Simulation summary

When cadmium gallate (CdGa₂O₄) (space group P4̄2m, #111) is calculated with r²SCAN, the V/N is 14.2 Å³/atom. We ran r²SCAN on InB₃P₃As (space group Cm, #8) and found that its V/N is 15.4 Å³/atom. When Co4Al3Si (space group P4/mmm) (at 5 GPa) is calculated with r²SCAN, the V/N is 10.8 Å³/atom. When AlB2-type zirconium diboride (space group P6/mmm, #191) (-2% uniaxial strain along [1-100]) is calculated with HSEsol, the V/N is 9.9 Å³/atom. When unstrained ZrB2 (P6/mmm) is measured, the volume is 10.18 Å³/atom (diffraction). When TiMoIrO₉ (space group P4mm, #99) is calculated with GGA-PBEsol, the V/N is 13.6 Å³/atom. We ran r²SCAN on MgZrRuRh (space group P4̄3m, #215) and found that its V/N is 16.1 Å³/atom. When MgCd₂Y₃Au₂Ag (space group Amm2, #38) (Amm2 order with 33% unlike pairs) is calculated with GGA-PBEsol, the V/N is 22.0 Å³/atom. When CoSnO3 (space group R-3) (-3% uniaxial strain along [0001]) is calculated with rigid-ion Morse (force field), the V/N is 11.3 Å³/atom. We ran GGA-PBEsol on Pd₂TeSeS₂ (space group P1, #1) (P1 order with 67% unlike pairs) and found that its V/N is 20.8 Å³/atom. We ran r2SCAN+rVV10 on PdZrMoSe6 (space group P3m1) and found that its V/N is 22.4 Å³/atom. When La₂ScInO₆ (space group P2₁/c, #14) is calculated with GGA-PBEsol, the V/N is 13.5 Å³/atom. We ran LAK on GaCdBi₂ (space group Fm3̄m, #225) and found that its V/N is 29.9 Å³/atom.